Simulation summary

FeRu (space group #65), P = 4 GPa / DFT (PBE) / total magnetic moment per atom 1.60 μ_B/atom
Ge2SiN4 (space group Cc), at 4 GPa / PBE+D3(BJ) (remark: doubtful) / harmonic mean of the directional hole effective masses 1.311 m_0
Ru3NbO8 (space group #65), -4.5% strain applied along the [100] axis / GFN1-xTB (tight binding) (remark: doubtful: it relaxed to a cell whose proportions differ from the given one's by over 8%) / strain energy 17.83 meV per atom / uniaxial stress σ (positive in tension) -13.05 GPa
SrCaGaTaO6 (space group I-4), +2.4% biaxial strain in the (001) plane / r2SCAN meta-GGA / strain energy 11.08 meV per atom / average of the two in-plane principal stresses (tension taken as positive) 6.179 GPa
ZnCoTe2 (space group #156), +1.5% biaxial strain parallel to (11-20), zero out-of-plane strain / MACE-MPA-0 (machine-learned potential) / strain energy 3.574 meV per atom / average of the two in-plane principal stresses (tension taken as positive) 1.404 GPa
Al8P2As3Sb3 (space group P3m1) / MACE-MPA-0 (machine-learned potential) / elastic stiffness coefficient c44 28.84 GPa / Poisson's ratio (Hill) 0.310 / H_V (empirical estimate) 4.699 GPa / v_L (polycrystal) 5.583 km s⁻¹ / v_t (polycrystal) 2.930 km s⁻¹ / θ_D^el 334.3 K
Si7C3Ge4 (space group #160) / vdW-DF-C09 / formation energy 0.32 eV/atom
SnCu2PAs (space group #99) / DFT-LDA (remark: doubtful) / mean density of states in a window of roughly ±0.2 eV centred on E_F 0.336 states/eV per atom
Nb5ZrCN5 (space group #99), -0.8% strain applied along the [001] axis / DFT (PBEsol) (remark: doubtful) / strain energy 1.317 meV per atom
ordered Cd0.5Zn0.5O (space group #156) / DFT (PBEsol) / volume per atom 13.9 Å³ per atom
zinc monoxide, (0001) plane strained biaxially by -0.8% / SevenNet-l3i5+D3(BJ) (machine-learned potential) / strain energy 0.995 meV per atom / average of the two in-plane principal stresses (tension taken as positive) -1.651 GPa
Co2Al2WTi (space group #44) / WC / mean density of states in a window of roughly ±0.4 eV centred on E_F 1.175 states/eV per atom
NbTiWSi6 (space group P2) / DFT (PBEsol) / mean density of states in a window of roughly ±0.2 eV centred on E_F 0.355 states/eV per atom
ZrCaC4 (space group #2), (001) plane strained biaxially by +3.6% / DFT-LDA / density of states at the Fermi level 0.271 states/eV per atom
MoSSe (space group #187), P = 2 GPa / DFT-LDA / volume per atom 17.6 Å³ per atom
Ni2Co3Si10 (space group #71), (001) plane strained biaxially by +1% / MACE-MPA-0 (machine-learned potential) / strain energy 2.480 meV per atom / average of the two in-plane principal stresses (tension taken as positive) 2.956 GPa
vacancy-ordered double perovskite cesium hexachlorostannate(IV) / DFT (PBEsol) (remark: doubtful) / harmonic mean of the directional hole effective masses 1.661 m_0
MnNbSi (space group #189), (0001) plane strained biaxially by +3% / SCAN / calculated energy band gap 0.00 eV
ZrAl2BaO6 (space group #123) / DFT (PBE) / volume per atom 10.8 Å³ per atom
LiCo2BiO4 (space group P4/nmm) / PBE+U / maximum spin magnetic moment on a single atom 2.630 μB
PbBiO2Cl (space group Cmcm) / PET-OMat-S+D3(BJ) (machine-learned potential) / volume per atom 19.6 Å³ per atom [experiment: volume 19.49 Å³/atom (diffraction)]
VWSe2Te2 (space group #187), ferromagnetic (0001) sheets with alternating magnetization / rev-vdW-DF2 / total magnetic moment per atom 0.00 μ_B/atom
ordered In0.5Al0.5Sb (space group #122), (001) plane strained biaxially by +2% / DFT (PBEsol) / strain energy 5.205 meV per atom / average of the two in-plane principal stresses (tension taken as positive) 1.287 GPa
V2Se5 (space group I4/mmm) / revPBE / volume per atom 36.3 Å³ per atom